Calculated properties

When HfMgNi2 in Cmmm, orthorhombic is calculated with SOGGA, the volume is 14.9 Å^3/atom.
When Mg2SiO4 (magnesium orthosilicate) in Fd-3m, cubic is calculated with SCAN+rVV10, the volume is 9.2 Å^3/atom. Measurements on it find a volume of 9.36 Å³/atom (diffraction).
We ran PET-OMAD-S+D3(BJ) (machine-learned potential) on BClSe in Amm2, orthorhombic (-1% uniaxial strain along [010]) (remark: doubtful: it relaxed to a cell whose proportions differ from the given one's by over 8%) and found that its volume is 22.1 Å^3/atom.
We ran WC on CGe5 in P3m1, trigonal and found that its volume is 19.7 Å^3/atom.
When Al2GeO6Zr in P-3m1, trigonal is calculated with PBEsol, the volume is 11.3 Å^3/atom.
We ran rMS-RPBEl on Mg5S3Se2 in I-4m2, tetragonal and found that its volume is 24.9 Å^3/atom.
When FeTa2V3 in R-3m, rhombohedral is calculated with MS-PBEl, the volume is 14.3 Å^3/atom.
When CdI2-type SiS2 in P-3m1 (-1% uniaxial strain along [11-20]) is calculated with BEEF-vdW, the volume is 19.5 Å^3/atom. Experimentally, unstrained SiS2 (I-42d) has a volume of 21.34 Å³/atom (diffraction).